| Formula | Symmetry | System | Functional | Remark | Result | experimental value |
|---|---|---|---|---|---|---|
| rhombohedral Li$_8$O$_6$V | R-3, No. 148 | - | PBE | doubtful | electronic DOS in a window of about ±0.4 eV centered on the Fermi energy 0.234 states/eV per atom; spin polarization near the Fermi level 99.74 % | - |
| monoclinic NbSi$_8$Ti$_3$ | Cm, No. 8 | - | PBEsol | - | electronic DOS in a window of about ±0.4 eV centered on the Fermi energy 0.336 states/eV per atom | - |
| orthorhombic BP$_2$Sc | Amm2, No. 38 | constrained to the ScBAs$_2$ lattice | TPSS | - | electronic DOS in a window of about ±0.4 eV centered on the Fermi energy 0.252 states/eV per atom | - |
| orthorhombic Mo$_3$SnTe$_8$ | Pmm2, No. 25 | sheared by +4.5% between the [100] and [001] axes | rev-vdW-DF2 | - | electronic DOS in a window of about ±0.4 eV centered on the Fermi energy 0.394 states/eV per atom; strain energy per atom 5.420 meV per atom; shear component of the stress tensor 1.503 GPa | - |
| monoclinic HfO$_4$V | P2$_1$/c, No. 14 | constrained to the TiVO$_4$ lattice | PBEsol | - | electronic DOS in a window of about ±0.4 eV centered on the Fermi energy 0.395 states/eV per atom; spin polarization near the Fermi level 89.07 %; largest on-site spin moment 0.940 μB | - |
| gamma-cobalt orthosilicate | - | - | LDA | - | electronic DOS in a window of about ±0.4 eV centered on the Fermi energy 0.552 states/eV per atom; spin polarization near the Fermi level -99.50 %; largest on-site spin moment 2.589 μB | Co2SiO4 (Pnma): ordered moment 3.87 μB (single crystal, for Co, Co1 site (4a), neutron diffraction) |
| hexagonal Fe$_2$Re | P6$_3$/mmc, No. 194 | - | PBEsol | - | electronic DOS in a window of about ±0.4 eV centered on the Fermi energy 1.095 states/eV per atom; spin polarization near the Fermi level 13.15 %; largest on-site spin moment 1.348 μB | - |
| tetragonal Ba$_3$Mo$_2$O$_7$ | I4/mmm, No. 139 | biaxial ε$_∥$ = -1%, (110) plane | PBEsol | - | electronic DOS in a window of about ±0.4 eV centered on the Fermi energy 0.361 states/eV per atom; strain energy per atom 2.533 meV per atom; avg. in-plane stress (+ = tension) -2.744 GPa | - |
| monoclinic CrO$_2$Pd | C2/m, No. 12 | +1.5% axial strain in the [010] direction | LDA | - | electronic DOS in a window of about ±0.4 eV centered on the Fermi energy 0.333 states/eV per atom; largest on-site spin moment 1.996 μB; strain energy per atom 1.818 meV per atom; applied uniaxial stress (σ > 0 for tension) 3.655 GPa | unstrained CrO2Pd (delafossite, R-3m): ordered moment 2.2 μB (single crystal, for Cr, 2 K, single-crystal neutron diffraction) |
| orthorhombic CoScSi | Pnma, No. 62 | -0.75% axial strain in the [100] direction | PBEsol | doubtful: the average over energy may be far from the value at the Fermi level itself, and can even change the other way | electronic DOS in a window of about ±0.4 eV centered on the Fermi energy 0.556 states/eV per atom | - |
| trigonal Mo$_5$N$_8$W$_3$ | P-3m1, No. 164 | -3% axial strain in the [1-100] direction | PBEsol | - | electronic DOS in a window of about ±0.4 eV centered on the Fermi energy 0.372 states/eV per atom; strain energy per atom 16.85 meV per atom; applied uniaxial stress (σ > 0 for tension) -17.85 GPa | - |
| Ce2SnS5 | Pbam | - | LDA | doubtful | electronic DOS in a window of about ±0.4 eV centered on the Fermi energy 1.202 states/eV per atom; spin polarization near the Fermi level 63.05 % | - |
| cubic CuI$_2$P$_2$Ru$_2$ | F-43m, No. 216 | +1% axial strain in the [111] direction | RPBE | - | electronic DOS in a window of about ±0.4 eV centered on the Fermi energy 0.437 states/eV per atom | - |
| monoclinic CoNi$_4$Si$_{10}$ | C2/m, No. 12 | biaxial ε$_∥$ = +1%, (001) plane | PBE | - | electronic DOS in a window of about ±0.4 eV centered on the Fermi energy 0.218 states/eV per atom; strain energy per atom 1.662 meV per atom; avg. in-plane stress (+ = tension) 2.078 GPa | - |
| orthorhombic Mn$_2$Ni$_6$Pd$_3$Pt | Pmm2, No. 25 | - | AM05 | - | electronic DOS in a window of about ±0.4 eV centered on the Fermi energy 1.168 states/eV per atom; spin polarization near the Fermi level -31.43 %; largest on-site spin moment 3.675 μB | - |
| Ta2MoCo9 | R3m | - | LAK | - | electronic DOS in a window of about ±0.4 eV centered on the Fermi energy 0.754 states/eV per atom | - |
| trigonal Se$_8$TaTi$_3$ | P-3m1, No. 164 | biaxial ε$_∥$ = +1.2%, (0001) plane | PBE+D3(BJ) | - | electronic DOS in a window of about ±0.4 eV centered on the Fermi energy 0.382 states/eV per atom; strain energy per atom 2.363 meV per atom; avg. in-plane stress (+ = tension) 1.724 GPa | - |
| orthorhombic Si$_2$Ta$_3$Zr | Pmc2$_1$, No. 26 | biaxial ε$_∥$ = +1.5%, (001) plane | r2SCAN | - | electronic DOS in a window of about ±0.4 eV centered on the Fermi energy 0.548 states/eV per atom | - |
| trigonal GaIn$_5$Li$_6$ | P3m1, No. 156 | - | PBEsol | - | electronic DOS in a window of about ±0.4 eV centered on the Fermi energy 0.190 states/eV per atom | - |
| trigonal Hf$_4$S$_2$Se$_3$Te$_3$ | P3m1, No. 156 | +2% axial strain in the [1-100] direction | r2SCAN | - | electronic DOS in a window of about ±0.4 eV centered on the Fermi energy 0.132 states/eV per atom | - |
| Nb5MoC3B3 | P3m1 | at 7.5 GPa | PW91 | - | electronic DOS in a window of about ±0.4 eV centered on the Fermi energy 0.430 states/eV per atom | - |
| monoclinic GeNi$_4$Si$_3$Ti$_4$ | Pm, No. 6 | - | r2SCAN | - | electronic DOS in a window of about ±0.4 eV centered on the Fermi energy 0.483 states/eV per atom | - |
| orthorhombic AlAs$_4$B$_3$ | Imm2, No. 44 | external pressure of 4.5 GPa | r2SCAN+rVV10 | doubtful: the average over energy may be far from the value at the Fermi level itself, and can even change the other way | electronic DOS in a window of about ±0.4 eV centered on the Fermi energy 0.139 states/eV per atom | - |
| monoclinic CoGeNi$_2$Si$_2$ | Pm, No. 6 | - | PBEsol | - | electronic DOS in a window of about ±0.4 eV centered on the Fermi energy 0.270 states/eV per atom | - |